DFT results

Calculations on Ni5S4 (I-42m, No. 121) with DFT-HSE06 yield a calculated band gap of 0.00 eV.

Calculations on RbCdP (P63/mmc) with r2SCAN+rVV10 yield a field gradient Vzz (Rb) of -3.70 ×10²¹ V/m², a field gradient's asymmetry (Rb) of 0.00, a quadrupole coupling size (Rb) of 11.9 MHz, a highest NQR line (Rb) of 5.97 MHz, a field gradient Vzz (Cd) of 26.3 ×10²¹ V/m² and a field gradient's asymmetry (Cd) of 0.00.

Calculations on hexagonal rhenium diboride with DFT-r2SCAN (remark: metallic, and in good metals electrons carry most of the heat) yield a bulk over shear modulus of 1.22, a longitudinal sound speed of 7.66 km/s, a transverse sound speed of 4.79 km/s, a mean sound speed of 5.28 km/s, a Debye temperature of 754 K and a minimum lattice thermal conductivity of 2.2 W/(m K). Experiment gives it a mean speed of sound of 5.164 km/s (hexagonal ReB2 type, 295 K, resonant ultrasound spectroscopy) and a Debye temperature of 738 K (polycrystal, 300 K, from elastic constants, resonant ultrasound spectroscopy).

Calculations on Rb3K2TlF6 (C2/m, No. 12) with DFT-r2SCAN yield a field gradient Vzz (K) of 0.67 ×10²¹ V/m², a field gradient's asymmetry (K) of 0.02, a quadrupole coupling size (K) of 0.977 MHz, a highest NQR line (K) of 0.488 MHz, a field gradient Vzz (Tl) of 2.55 ×10²¹ V/m² and a field gradient's asymmetry (Tl) of 0.54.

With r2SCAN+rVV10, we obtain for Rb2HfAs2S6 (P-3, No. 147) a mean Bader basin volume (Rb) of 27.4 Å³, a mean Bader basin volume (Hf) of 12.4 Å³, a mean Bader basin volume (As) of 19.7 Å³ and a mean Bader basin volume (S) of 30.6 Å³.

Calculations on BaSrAu2 (P4/mmm, No. 123) with DFT-r2SCAN yield a mean interband ε2 from 800 to 2500 nm of 12.

With DFT-r2SCAN, we obtain for VAlB4 (Immm) a plasma frequency of 3.47 eV, a rms Fermi velocity of 4.20 ×10⁵ m/s, a resistivity times mean free path of 18.2 ×10⁻¹⁶ Ω m², a lowest plasma frequency of 3.23 eV, a highest plasma frequency of 3.59 eV and a resistivity times mean free path along best axis of 17.8 ×10⁻¹⁶ Ω m².

Calculations on Tl2ScGaCl6 (R-3, No. 148) with r2SCAN+rVV10 yield a nearest neighbours (Sc–Cl) of 2.48 Å, a nearest neighbours (Ga–Cl) of 2.91 Å and a nearest neighbours (Tl–Cl) of 3.18 Å.

With r2SCAN+rVV10, we obtain for SbPSe3 (Pnma, No. 62) a formation energy of -0.11 eV/atom.

Calculations on Ti2Pt2Zn (P4/mbm, No. 127) with DFT-r2SCAN yield a width of hyperbolic range of 0.00 eV and a mean interband ε2 from 800 to 2500 nm of 44.

With DFT-r2SCAN, we obtain for the 121Sb Mössbauer parameters of Zr4Sb2AsP (P-3m1, No. 164) an isomer shift against InSb (Sb) of 1.36 mm/s, a quadrupole coupling (Sb) of 1.91 mm/s, a field gradient Vzz (Sb) of -4.35 ×10²¹ V/m² and a field gradient's asymmetry (Sb) of 0.00.

Calculations on PtCuAl3 (P2_1/m, No. 11) with DFT-r2SCAN yield an absorption of a small sphere in water (400 to 700 nm) of 17 μm²/μm³ and an absorption of a small sphere in water (700 to 1350 nm) of 5.0 μm²/μm³.

Calculations on C15H14FNO4 (Pc, No. 7) with DFT-HSE06 yield a calculated band gap of 5.11 eV.

Calculations on HfZr5Zn4 (P4/mmm, No. 123) with DFT-r2SCAN yield an elastic constant (C11) of 160 GPa, an elastic constant (C12) of 77.7 GPa, an elastic constant (C13) of 96.1 GPa, an elastic constant (C33) of 136 GPa, an elastic constant (C44) of 79.8 GPa and an elastic constant (C66) of 58.6 GPa.

With r2SCAN+rVV10, we obtain for C9H14F5PSe (P-1, No. 2) a mean Bader charge (C) of 0.16 e, a mean Bader charge (H) of 0.03 e, a mean Bader charge (P) of 1.89 e, a mean Bader charge (Se) of -0.48 e and a mean Bader charge (F) of -0.66 e.

Calculations on AsTe2 (C2/m) with r2SCAN+rVV10 yield a states at the Fermi level per eV per atom of its element (As 4s) of 0.058, a states at the Fermi level per eV per atom of its element (As 4p) of 0.19, a states at the Fermi level per eV per atom of its element (Te 5s) of 0.015 and a states at the Fermi level per eV per atom of its element (Te 5p) of 0.41.